monoclinic CuGaW2O8 (No. 15), under biaxial strain of +2% in the (100) plane | DFT-r2SCAN | calculated E_g^dir: 0.981 eV
cubic PbCl2 (No. 225) | PBE0@PBE | calculated energy gap: 5.03 eV [observed: PbCl2 (orthorhombic, Pnma): band gap 4.88 eV (298 K)]
cubic ZrNbCl6 (No. 225) | DFT-PBEsol | heat of formation: -1.39 eV atom⁻¹
tetragonal HfZrB2 (No. 123), at the lattice parameters of HfZrC2 | PET-MAD-S 1.6 (machine-learned potential) | Voigt–Reuss–Hill shear modulus: 121.5 GPa | VRH Young's modulus: 306.0 GPa | C11: 363.6 GPa | C12: 177.1 GPa | C13: 93.83 GPa | C33: 446.5 GPa
corundum-type Ga2O3, under uniaxial strain of +2.4% in the [0001] direction | HSE06@PBE | calculated energy gap: 3.82 eV [observed: unstrained Ga2O3 (α, corundum, R-3c): band gap 5.1 eV]
halite (NaCl) | DFT-PBE | heat of formation: -1.85 eV atom⁻¹ [observed: formation enthalpy -410 kJ/mol, or -2.12 eV/atom (298 K)]
hexagonal AuBSi (No. 194) | MACE-MPA-0 (machine-learned potential) (remark: doubtful: it relaxed to a cell whose proportions differ from the given one's by over 8%; without LO-TO splitting) | highest-frequency Γ mode without LO–TO splitting: 597 cm⁻¹
tetragonal NiCu2Ag (No. 123), at the lattice parameters of NiCu2Zn | DFT-PBEsol (remark: doubtful) | ⟨v_F⟩: 5.207 10⁵ m/s
2H-CuInO2 | DFT-PBEsol | lowest Γ-point phonon frequency excluding acoustic modes (imaginary reported as negative): 35.64 cm⁻¹
MgGeO2 (Cmc21) | PBE0@PBE | calculated E_g^dir: 4.005 eV
hexagonal CoCu (No. 187) | DFT-PBE | speed of sound (longitudinal, polycrystalline): 5.325 km/s | polycrystalline transverse sound velocity: 2.689 km/s | elastic-constant Debye temperature T_D: 397.9 K
monoclinic GeSi3O8 (No. 5), under biaxial strain of +2.4% in the (001) plane | SCAN | V/N: 14.8 Å^3/atom
monoclinic Zn2GeSiN4 (No. 4), under biaxial strain of +1.5% in the (100) plane | PET-OMat-S (machine-learned potential) | V/N: 11.4 Å^3/atom
B2 MgAu | DFT (LDA) (remark: without LO-TO splitting) | highest-frequency Γ mode without LO–TO splitting: 211 cm⁻¹
monoclinic GeSSe (No. 9), uniaxially strained by -3% along [001], zero transverse strain | DFT-PBE | E(ε) − E(0): 4.388 meV per atom | uniaxial stress (tension positive): -1.484 GPa
hexagonal Mg2Ni (P6222), -0.75% biaxial strain in the (10-10) plane | EAM (force field) | V/N: 19.1 Å^3/atom [observed: unstrained Mg2Ni (P6222): volume 17.17 Å³/atom (diffraction)]
monoclinic HfTiNb2Si4 (No. 6), under biaxial strain of -0.75% in the (100) plane | PET-OMAD-S (machine-learned potential) | E(ε) − E(0): 1.712 meV per atom | average in-plane stress (σ_xx + σ_yy)/2 (tensile > 0): -2.450 GPa
rhombohedral Mg2PI (No. 160) | SevenNet-l3i5+D3(BJ) (machine-learned potential) (remark: without LO-TO splitting) | highest-frequency Γ mode without LO–TO splitting: 438 cm⁻¹
rhombohedral HfNbO4 (No. 166) | SevenNet-l3i5 (machine-learned potential) | lowest Γ-point phonon frequency excluding acoustic modes (imaginary reported as negative): 85.67 cm⁻¹
alpha-Sn (No. 227) | DFT-PBEsol | lattice parameter a: 6.530 Å | density ρ: 5.663 g cm⁻³ | mean nearest-neighbour distance: 2.828 Å [observed: a = 6.48 Å (α, gray (diamond structure), 298 K), density 5.8 g/cm³ (grey, cubic, 298 K)]
δ-WN (No. 187), under uniaxial strain of +1% in the [1-100] direction | DFT-PBE | average DOS within approximately ±0.2 eV of the Fermi level: 0.517 states/eV per atom | ⟨v_F⟩: 6.983 10⁵ m/s | E(ε) − E(0): 1.525 meV per atom | uniaxial stress (tension positive): 5.078 GPa
cubic HgSe (No. 216), at the lattice parameters of HgS | SevenNet-0 (machine-learned potential) | C11: 78.35 GPa | C12: 78.56 GPa | C44: 3.06 GPa [observed: unstrained HgSe (F-43m): C11 69 GPa (0 K, 10 MHz ultrasonic pulse-echo), C12 51 GPa (single crystal), C44 22 GPa (at 300 K, by pulse-echo sound-velocity measurements)]
HfZr2TiN4 (C2/m), +1% uniaxial strain along [001] | DFT-PBEsol | calculated energy gap: 0.00 eV
tetragonal Mn2Fe2PtNi5 (No. 99) | PET-OMat-S (machine-learned potential) (remark: without LO-TO splitting) | highest-frequency Γ mode without LO–TO splitting: 264 cm⁻¹
Sr2ZrPbO6 (Amm2) | SevenNet-0 (machine-learned potential) | V/N: 15.4 Å^3/atom
rhombohedral Na2Sn2O3 (No. 166) | DFT-PBE | lowest Γ-point phonon frequency excluding acoustic modes (imaginary reported as negative): -140.9 cm⁻¹ | average high-frequency dielectric constant: 5.352 | direction-averaged n(0): 2.313
orthorhombic TiRuO4 (No. 31) | MACE-MPA-0 (machine-learned potential) | lowest Γ-point phonon frequency excluding acoustic modes (imaginary reported as negative): -121.5 cm⁻¹
orthorhombic InAlPAs (No. 25), [100], [001] shear strain component = +3% | DFT-PBEsol (remark: without LO-TO splitting) | highest-frequency Γ mode without LO–TO splitting: 400 cm⁻¹
Na2BiSbO6 (R3), -1% biaxial strain in the (0001) plane | DFT-PBE | electron effective mass m*: 0.43 m₀
trigonal AuCu9In2 (No. 156) | DFT-PBE | heat of formation: 0.18 eV atom⁻¹
Al3P2As (I-4m2) | DFT-PBEsol | lattice parameter a: 3.917 Å | lattice parameter c: 16.62 Å | density ρ: 2.837 g cm⁻³ | mean nearest-neighbour distance: 2.389 Å
cubic Mn (No. 225), at a pressure of 8 GPa | DFT-PBE (remark: doubtful) | V/N: 10.5 Å^3/atom [observed: Mn (I-43m) at ambient pressure: volume 12.21 Å³/atom (298 K, diffraction)]